First-principles data

Calculations on Zr5C3N2 (R-3m) with r²SCAN yield an electrical resistivity along the a axis at 300 K of 12 μΩ cm and a c-axis resistivity at 300 K of 19 μΩ cm.

Calculations on Sc$_{2}$ZnSe$_{4}$ spinel with r²SCAN yield an electronic contribution to the dielectric constant of 8.01, an ionic dielectric constant of 8.47, a RI of 2.83, a birefringence δ of 0.000, a normal-incidence reflectivity from ε$_{∞}$ of 0.228 and an optical polarizability of 27.8 Å³ per formula unit.

Calculations on Lu$_{2}$O$_{2}$S (P$\bar{3}$m1) (600 K) with r²SCAN yield a median MFP of heat-carrying phonons of 25 nm, a v$_{median}$ of heat-carrying phonons of 2.5 km/s and a median τ$_{ph}$ (heat carriers) of 10 ps.

Calculations on Li4Be3(PO4)3Cl (P-43n) (at 300 K) with r²SCAN yield a frequency ω at which the normalized cumulative κ$_{L}$ of 100 nm grains reaches 50% of 87 1/cm and a frequency ω at which the normalized cumulative κ$_{L}$ of 100 nm grains reaches 90% of 229 1/cm.

With r²SCAN, we obtain for KScO2 (R-3m) (at 600 K) a phonon frequency at which cumulative κ$_{lat}$ reaches 50% of the total of 119 1/cm and a phonon frequency at which cumulative κ$_{lat}$ reaches 90% of the total of 311 1/cm.

With r2SCAN+U, we obtain for TaVO4 (C2/m) an rms displacement u$_{rms}$ of O along [100] at T = 298 K of 0.081 Å, a root mean square displacement (RMSD) of O along the crystallographic b axis at 298 K of 0.084 Å and an rms displacement of O along c at 298 K of 0.079 Å.

Calculations on Pt$_{3}$CaP (P4/nmm) with r²SCAN yield an average self-force constant of Ca of 69 N/m, an average self-force constant of Pt of 148 N/m and an average self-force constant of P of 220 N/m.

Calculations on A-site-ordered perovskite Fe$_{4}$Cu$_{3}$LaO$_{12}$ with r2SCAN+U yield a highest phonon frequency ω$_{max}$ of 627 1/cm, a highest zone-centre LO frequency of 594 1/cm, a phonon band centre of 359 1/cm, a Θ$_{D}$ from the first moment of the phonon DOS of 690 K, a largest phonon band gap of 15 1/cm and an E$_{ZPE}$ of 66.9 meV atom⁻¹.

With r2SCAN+rVV10 and r2SCAN, we obtain for AuLaSrSe$_{2}$S (Cmcm) a band center of the strongest IR absorption of 133 1/cm, a maximum IR mode intensity of 322 km/mol, a ΣI_IR of 1694 km/mol and an ω$_{LO}$,max of 249 1/cm.

When In2Se3 (R-3m) is measured, the volume is 27.85 Å³/atom (diffraction). Calculations on In$_{2}$Se$_{3}$ (Cc) with r2SCAN+rVV10 yield a volume per atom of 29.1 Å3/atom.

Calculations on MnSrPF (P4/nmm) (600 K) with r²SCAN yield a frequency ω at which the normalized cumulative κ$_{L}$ of 100 nm grains reaches 50% of 83 1/cm and a frequency ω at which the normalized cumulative κ$_{L}$ of 100 nm grains reaches 90% of 173 1/cm.

Calculations on Mg$_{7}$SiN$_{6}$ (Ibam) with r²SCAN yield a band center of the strongest IR absorption of 481 1/cm, a maximum IR mode intensity of 1923 km/mol, a ΣI_IR of 13469 km/mol and an ω$_{LO}$,max of 921 1/cm.

With HSE06 + spin-orbit coupling, we obtain for p-type carriers in Ta$_{2}$TiMg$_{2}$N$_{6}$ (C2/m) a Seebeck coefficient (1e+18 cm⁻³ doping, 300 K) of 467 μV/K, a Seebeck coefficient (1e+19 cm⁻³ doping, 300 K) of 276 μV/K, a Seebeck coefficient (1e+20 cm⁻³ doping, 300 K) of 129 μV/K and a Seebeck coefficient (1e+21 cm⁻³ doping, 300 K) of 68 μV/K.

With r²SCAN, we obtain for YZnPO (R-3m) an electronic contribution to the dielectric constant of 7.65, an ionic dielectric constant of 10.1, a RI of 2.77, a birefringence δ of 0.161, a normal-incidence reflectivity from ε$_{∞}$ of 0.220 and an optical polarizability of 10.8 Å³ per formula unit.

With r2SCAN + spin-orbit coupling, we obtain for mobile electrons in BiAg$_{5}$Se$_{4}$ (Immm) (remark: The undoped crystal's own electrons and holes change the coefficient by 10 μV/K or more up to 10¹⁹ per cm³ at 300 K, up to 10²⁰ at 600 K and up to 10²⁰ at 900 K, and the second set's often at heavier doping and lower temperature too. Those values hang on the gap, and on giving electrons and holes the same relaxation time. r2SCAN usually makes a gap too narrow. HSE06 gives these bands a gap of 0.43 eV) a Seebeck coefficient (1e+18 cm⁻³ doping, 300 K) of -36 μV/K, a Seebeck coefficient (1e+19 cm⁻³ doping, 300 K) of -156 μV/K, a Seebeck coefficient (1e+20 cm⁻³ doping, 300 K) of -87 μV/K and a Seebeck coefficient (1e+21 cm⁻³ doping, 300 K) of -41 μV/K.

With r2SCAN and r2SCAN+rVV10, we obtain for In$_{2}$Te$_{3}$ (Cc) (remark: signs depend on the cell's orientation) a 33 component of the linear electro-optic tensor r of 21.2 pm/V, a 13 component of the linear electro-optic tensor r of -8.51 pm/V, a 11 component of the linear electro-optic tensor r of 6.88 pm/V, a 51 component of the linear electro-optic tensor r of -3.58 pm/V, a 53 component of the linear electro-optic tensor r of 2.57 pm/V and a 23 component of the linear electro-optic tensor r of -2.42 pm/V.